Calculated properties

Compound	Symmetry	System	experiment	Method	Remark	Result
Al2GaInY2N6	P1, triclinic	titanium substitutional on yttrium (site 1 of 2), doped with 25% titanium	-	DFT-PBE	-	unit cell dimension a 5.316 Å; lattice parameter b 5.950 Å; cell length c 5.965 Å; ⟨d_NN⟩ (dopant site, 4-fold coordination) 1.959 Å; volumetric strain based on volume per atom -2.254 %
TiSeS	P-3m1, trigonal	bismuth substitutional on selenium, doped with 25% bismuth	-	PBE+D3(BJ)	-	unit cell dimension a 3.400 Å; cell length c 11.87 Å; ⟨d_NN⟩ (dopant site, 3-fold coordination) 3.022 Å; volumetric strain based on volume per atom 3.465 %
GaAlPAs	Pmm2	-	-	DFT (r2SCAN)	-	unit cell dimension a 3.937 Å; lattice parameter b 3.937 Å; cell length c 5.562 Å
PtPdTe2	R3m, rhombohedral	sulfur substitutional on tellurium (next to 3 Pd), site fraction 1/14	-	PBE+D3(BJ)	-	unit cell dimension a 3.960 Å; cell length c 19.29 Å; ⟨d_NN⟩ (dopant site, 3-fold coordination) 2.371 Å; volumetric strain based on volume per atom -1.748 %
MnIrB4	Pmm2	-	-	DFT-PBE	-	unit cell dimension a 2.854 Å; lattice parameter b 4.601 Å; cell length c 3.944 Å; D_calc 9.311 g/cm³; average nearest-neighbor distance 1.901 Å; minimum distance between any two atoms 1.735 Å
Sb2Te3	-	sheet	-	DFT (r2SCAN)	-	unit cell dimension a 4.294 Å; thickness excluding van der Waals radii 7.370 Å
TiWZr2Se8	C2/m, monoclinic	-	-	rev-vdW-DF2	-	unit cell dimension a 12.41 Å; lattice parameter b 7.156 Å; cell length c 6.141 Å; D_calc 6.370 g/cm³; average nearest-neighbor distance 2.591 Å; β (conventional cell) 90.04 degrees
Al4Ag3	I4/mmm, tetragonal	boron substitutional on aluminum (next to 4 Ag and 8 Al), site fraction 1/20	-	DFT (r2SCAN)	-	unit cell dimension a 2.866 Å; cell length c 28.15 Å; ⟨d_NN⟩ (dopant site, 12-fold coordination) 2.958 Å; volumetric strain based on volume per atom 0.570 %
Mg3B2O6	Pnnm	-	a = 4.497, b = 5.398, c = 8.416 Å (diffraction, on the paper's own axes)	DFT-PBEsol	-	unit cell dimension a 4.507 Å; lattice parameter b 5.391 Å; cell length c 8.437 Å
Ga3InAs4	Cm, monoclinic	-	-	DFT-PBE	-	unit cell dimension a 7.169 Å; lattice parameter b 4.148 Å; cell length c 13.78 Å; D_calc 5.133 g/cm³; average nearest-neighbor distance 2.507 Å; average distance between In and its 4 nearest neighbours 2.621 Å
Mo2WTaS8	P3m1, trigonal	antimony substitutional on sulfur (site 4 of 8), doped with 4.17% antimony	-	r²SCAN+D3(BJ)	-	unit cell dimension a 3.193 Å; cell length c 25.16 Å; ⟨d_NN⟩ (dopant site, 3-fold coordination) 2.921 Å; volumetric strain based on volume per atom 1.390 %
PdNiSi2	Pmm2	-	-	DFT (r2SCAN)	doubtful	unit cell dimension a 3.219 Å; lattice parameter b 3.263 Å
NaHF2	R-3m, rhombohedral	lithium substitutional on sodium, site fraction 1/8	-	DFT-PBEsol	-	unit cell dimension a 3.428 Å; cell length c 13.68 Å; ⟨d_NN⟩ (dopant site, 6-fold coordination) 2.115 Å; volumetric strain based on volume per atom -3.950 %
VNb2ScB4	Amm2, orthorhombic	tantalum substitutional on vanadium, site fraction 1/4	-	DFT-PBE	-	unit cell dimension a 6.240 Å; lattice parameter b 3.321 Å; cell length c 8.761 Å; ⟨d_NN⟩ (dopant site, 6-fold coordination) 2.418 Å; volumetric strain based on volume per atom 1.248 %
Hf5C2N3	R-3m	-	-	DFT-PBE	-	unit cell dimension a 3.250 Å; cell length c 39.74 Å; D_calc 13.14 g/cm³; average nearest-neighbor distance 2.281 Å; minimum distance between any two atoms 2.268 Å
Ti2ZrHf2N5	I4/mmm, tetragonal	-	-	DFT-PBE	-	unit cell dimension a 3.152 Å; cell length c 22.25 Å
NbW3S8	Pmm2	As substituting for S (site 3 of 4), 1 in 16	-	PBE+D3(BJ)	-	unit cell dimension a 3.201 Å; lattice parameter b 11.89 Å; cell length c 5.550 Å; ⟨d_NN⟩ (dopant site, 3-fold coordination) 2.554 Å; volumetric strain based on volume per atom -0.084 %
In2AlP3	P-3m1	Ga substituting for Al, 1 in 4	-	DFT-PBEsol	-	unit cell dimension a 3.767 Å; cell length c 9.224 Å; ⟨d_NN⟩ (dopant site, 6-fold coordination) 2.575 Å; volumetric strain based on volume per atom 0.241 %
PdPt3Si4	Pm, monoclinic	-	-	DFT (r2SCAN)	-	unit cell dimension a 5.588 Å; lattice parameter b 3.583 Å; cell length c 5.993 Å
Ga4TeSeS2	P3m1, trigonal	-	-	PBE+D3(BJ)	-	unit cell dimension a 3.768 Å; cell length c 15.71 Å; D_calc 4.724 g/cm³; average nearest-neighbor distance 2.444 Å; average distance between Ga and its 4 nearest neighbours 2.461 Å
D019 Fe3Sn	P63/mmc	Zn substituting for Sn, 16.7% Zn	-	DFT-PBE	-	unit cell dimension a 5.420 Å; cell length c 4.316 Å; ⟨d_NN⟩ (dopant site, 12-fold coordination) 2.677 Å; volumetric strain based on volume per atom -2.718 %
Nb2TaCN2	Immm, orthorhombic	hafnium substitutional on niobium, doped with 25% hafnium	-	DFT-PBE	-	unit cell dimension a 3.157 Å; lattice parameter b 4.440 Å; cell length c 9.551 Å; ⟨d_NN⟩ (dopant site, 6-fold coordination) 2.232 Å; volumetric strain based on volume per atom 1.637 %
ZrHf3C4	Pmmm, orthorhombic	sodium substitutional on zirconium, site fraction 1/4	-	DFT (r2SCAN)	-	unit cell dimension a 3.297 Å; lattice parameter b 4.663 Å; cell length c 6.603 Å; ⟨d_NN⟩ (dopant site, 6-fold coordination) 2.439 Å; volumetric strain based on volume per atom 0.434 %
NiPt2TiSi4	Pm, monoclinic	-	-	DFT-PBE	-	unit cell dimension a 5.511 Å; lattice parameter b 3.507 Å; cell length c 6.124 Å; β (conventional cell) 90.82 degrees